In the lab, PbFCl (P4/nmm) shows a = 4.106, c = 7.23 Å (matlockite, 299 K, X-ray diffraction) and a density of 7.05 g/cm³ (tetragonal, 298 K). Within DFT (PBEsol), matlockite PbFCl is found to have a cell length a of 4.065 Å, a length of lattice vector c of 7.185 Å, a crystallographic density Dx of 7.318 g/cm³, a mean NN distance of 2.701 Å and a min. internuclear distance of 2.522 Å.
W2S3Te (Pmn21) was studied in PBE+D3(BJ), where its cell length a equals 3.238 Å, its lattice constant b equals 5.571 Å, its length of lattice vector c equals 12.76 Å, its crystallographic density Dx equals 8.536 g/cm³, its mean NN distance equals 2.458 Å and its average interlayer spacing equals 6.378 Å.
S substituting for C (next to 5 Ta and 1 Ti) in Ta3TiC4 (C2/m) (6.25% S) was studied in DFT (PBEsol), where its cell length a equals 10.44 Å, its lattice constant b equals 3.153 Å, its length of lattice vector c equals 5.445 Å, its mean dopant–neighbour distance over the 6 closest atoms equals 2.417 Å and its atomic volume change ΔΩ/Ω0 equals 2.806 %.
A Zn dopant on a Cu site (Zn_Cu) in delafossite CuYO2 (R-3m) (1 in 7) was studied in DFT (PBEsol), where its cell length a equals 3.501 Å, its length of lattice vector c equals 17.08 Å, its mean dopant–neighbour distance over the 2 closest atoms equals 1.937 Å and its atomic volume change ΔΩ/Ω0 equals 0.429 %.
WGeSi (P4/nmm) was studied in DFT (PBEsol), where its cell length a equals 3.254 Å, its length of lattice vector c equals 8.033 Å, its crystallographic density Dx equals 11.11 g/cm³, its mean NN distance equals 2.601 Å and its min. internuclear distance equals 2.583 Å.
Ge substituting for As in Ga4As3N (P-43m) (1 in 12) was studied in DFT (PBEsol), where its cell length a equals 5.374 Å, its mean dopant–neighbour distance over the 4 closest atoms equals 2.441 Å and its atomic volume change ΔΩ/Ω0 equals 0.144 %.
Experiment gives LiCoO2 (R-3m) a = 2.816, c = 14.08 Å (powder X-ray diffraction) and a density of 5.1 g/cm³ (α-NaFeO2 type, theoretical (X-ray) density). Within DFT (PBEsol), layered LiCoO2 (R-3m) is found to have a cell length a of 2.815 Å, a length of lattice vector c of 13.80 Å, a crystallographic density Dx of 5.149 g/cm³, a mean NN distance of 1.951 Å and a mean interatomic distance between cobalt and its 6 nearest neighbouring atoms of 1.908 Å.
Ag3Cu3Sn2 (Pmm2) was studied in DFT (PBEsol), where its cell length a equals 4.514 Å, its lattice constant b equals 5.760 Å and its length of lattice vector c equals 4.962 Å.
Within DFT (PBE), a Cs dopant on a K site (Cs_K) in ZnMgK2F6 (I4/mmm) (1 in 6) is found to have a cell length a of 5.829 Å, a length of lattice vector c of 8.237 Å, a mean dopant–neighbour distance over the 12 closest atoms of 2.967 Å and an atomic volume change ΔΩ/Ω0 of 2.342 %.
BiSbSeTe2 (Cm) was studied in r2SCAN meta-GGA, where its cell length a equals 21.14 Å, its lattice constant b equals 4.277 Å, its length of lattice vector c equals 7.405 Å, its crystallographic density Dx equals 6.648 g/cm³, its mean NN distance equals 2.977 Å and its β (conventional cell) equals 97.07 degrees.
In3Se2S (Cm) was studied in PBE+D3(BJ), where its cell length a equals 20.03 Å, its lattice constant b equals 3.975 Å, its length of lattice vector c equals 9.387 Å, its crystallographic density Dx equals 5.278 g/cm³, its mean NN distance equals 2.594 Å and its β (conventional cell) equals 115.9 degrees.
Th3Y (Pm-3m) was studied in r2SCAN meta-GGA, where its cell length a equals 5.058 Å.
Al2Ga3P5 (R3m) was studied in DFT (PBE), where its cell length a equals 3.895 Å, its length of lattice vector c equals 47.69 Å, its crystallographic density Dx equals 3.323 g/cm³, its mean NN distance equals 2.383 Å and its min. internuclear distance equals 2.381 Å.
Within DFT (PBE), InSc7N8 (C2/m) is found to have a cell length a of 10.62 Å, a lattice constant b of 3.212 Å and a length of lattice vector c of 11.12 Å.
Within DFT (PBE), As substituting for Ge in zinc-blende SiGe (F-43m) (1 in 16) is found to have a cell length a of 5.614 Å, a mean dopant–neighbour distance over the 4 closest atoms of 2.465 Å and an atomic volume change ΔΩ/Ω0 of 0.118 %.
Within PBE+D3(BJ), Hf2SSe3 (C2/m) is found to have a cell length a of 13.64 Å, a lattice constant b of 3.693 Å, a length of lattice vector c of 12.77 Å, a crystallographic density Dx of 7.292 g/cm³, a mean NN distance of 2.611 Å and a β (conventional cell) of 117.6 degrees.